Computed values

In the lab, unstrained Se (P3121) shows a volume of 26.10 Å³/atom (diffraction). When trigonal Se (P3₁21) (under biaxial strain of -1.6% in the (0001) plane) is calculated with r²SCAN+D3(BJ) (remark: doubtful: it relaxed to a cell whose proportions differ from the given one's by over 8%), the volume per atom is 26.3 A^3/atom.
We ran PBE on tetragonal EuCo₂Si₂ (I4/mmm) (under biaxial strain of -2% in the (001) plane) and found that its volume per atom is 15.1 A^3/atom.